Simulation summary

Task: estimate the r2SCAN+rVV10 result for Au2Tl2I3Br5 [P1] (+3% biaxial strain in the (001) plane).
Answer: mean atomic volume 36.0 Å^3/atom

Q: What does DFT (r2SCAN) give for TiIrGe [P-6m2]?
A: The mean atomic volume is 15.0 Å^3/atom.

Task: estimate the DFT (r2SCAN) result for tellurium [No. 221].
Answer: mean atomic volume 32.5 Å^3/atom
In experiments on Te (P3121), the volume is 33.94 Å³/atom (diffraction).

Q: What does r2SCAN+D4 give for zinc indium selenide [No. 111] (-1% biaxial strain parallel to (001))?
A: The mean atomic volume is 26.8 Å^3/atom.
Experimentally, unstrained ZnIn2Se4 (I-4) has a volume of 26.60 Å³/atom (diffraction).

Q: What does BEEF-vdW give for nickel cyanamide [No. 187] (under an applied pressure of 8 GPa)?
A: The mean atomic volume is 9.5 Å^3/atom.
Measurements on NiCN2 (P63/mmc) at ambient pressure find a volume of 9.98 Å³/atom (293 K, diffraction).

Task: estimate the PET-MAD-S 1.6 (machine-learned potential) result for CuAl2-type In2Ag.
Answer: mean atomic volume 22.5 Å^3/atom
In the lab, In2Ag (I4/mcm) shows a volume of 22.17 Å³/atom (diffraction).

Task: estimate the DFT-LDA result for ordered In0.5Al0.5S [No. 140].
Answer: mean atomic volume 21.3 Å^3/atom

Q: What does HSE12 give for Zn4CdSTe4 [No. 44]?
A: The mean atomic volume is 28.0 Å^3/atom.

Task: estimate the DFT (r2SCAN) result for CuGe2Te3 [No. 44].
Answer: mean atomic volume 25.3 Å^3/atom

Task: estimate the DFT (r2SCAN) result for In2Ga3P3S3 [Pmm2].
Answer: mean atomic volume 23.2 Å^3/atom

Q: What does rev-vdW-DF2 give for Mo2HfWS8 [No. 187]?
A: The mean atomic volume is 18.9 Å^3/atom.

Q: What does DFT (PBEsol) give for WC-type zirconium monosulfide?
A: The mean atomic volume is 17.3 Å^3/atom.
As measured, ZrS (P4/nmm) has a volume of 19.88 Å³/atom (diffraction).

Task: estimate the DFT (r2SCAN) result for CdSr2Sb2 [No. 36].
Answer: mean atomic volume 34.1 Å^3/atom

Q: What does PBEsol+D3(BJ) give for Ba2Ag2SeTeF2 [P4mm] (-1.5% biaxial strain in the (100) plane)?
A: The mean atomic volume is 21.2 Å^3/atom.

Task: estimate the HSE06+D3(BJ) result for Mo3TiS2Se6 [No. 156].
Answer: mean atomic volume 18.6 Å^3/atom

Task: estimate the DFT (r2SCAN) result for Ti3FeAl4 [P4/mmm].
Answer: mean atomic volume 14.9 Å^3/atom

Q: What does DFT (r2SCAN) give for Zn3MgNa2Rb2As4 [No. 42] (under an applied pressure of 1.5 GPa)?
A: The mean atomic volume is 23.9 Å^3/atom.

Q: What does rigid-ion Morse (force field) give for delafossite CuScO2 [No. 166] (+0.5% biaxial strain parallel to (11-20))?
A: The mean atomic volume is 12.8 Å^3/atom.
In experiments on unstrained CuScO2 (R-3m), the volume is 12.75 Å³/atom (diffraction).

Q: What does DFT (PBEsol) give for GaCuPt2 [No. 47]?
A: The mean atomic volume is 13.8 Å^3/atom.

Task: estimate the hybrid DFT (HSE06) result for Y2SbTe [No. 123].
Answer: mean atomic volume 29.2 Å^3/atom

Task: estimate the DFT-LDA result for Ga5In3P2As6 [No. 160].
Answer: mean atomic volume 23.8 Å^3/atom

Task: estimate the DFT (PBEsol) result for Zn4CsP3 [No. 123] (uniaxial strain ∥ [001]: -1.2%).
Answer: mean atomic volume 20.6 Å^3/atom
In experiments on unstrained Zn4CsP3 (P4/mmm), the volume is 21.56 Å³/atom (200 K, diffraction).

Q: What does PET-OMat-S (machine-learned potential) give for CoAgB [No. 129]?
A: The mean atomic volume is 11.5 Å^3/atom.

Task: estimate the DFT (r2SCAN) result for Hg5Be3S6Se2 [No. 156].
Answer: mean atomic volume 22.1 Å^3/atom

Q: What does DFT (PBEsol) give for Ac2SeSBr2 [P-4m2] (+1% biaxial strain in the (001) plane)?
A: The mean atomic volume is 32.3 Å^3/atom.

Q: What does DFT (r2SCAN) give for Tl4SbPBi2 [No. 82]?
A: The mean atomic volume is 36.5 Å^3/atom.

Q: What does BEEF-vdW give for PdTiBa2O6 [No. 225]?
A: The mean atomic volume is 13.3 Å^3/atom.

Task: estimate the HSEsol result for ZnTi2 [No. 189] (remark: doubtful: the cell's symmetry or starting geometry may have kept it from a lower structure).
Answer: mean atomic volume 15.8 Å^3/atom

Q: What does hybrid DFT (HSE06) give for Co2ZrSr [No. 123] (remark: doubtful)?
A: The mean atomic volume is 21.3 Å^3/atom.

Task: estimate the SG4 result for ordered In0.5Al0.5Se [No. 15].
Answer: mean atomic volume 24.1 Å^3/atom

Task: estimate the AM05 result for Mo3Al5 [Fmm2].
Answer: mean atomic volume 15.2 Å^3/atom

Task: estimate the DFT (r2SCAN) result for Li2MgHgAs2 [P-4m2].
Answer: mean atomic volume 20.2 Å^3/atom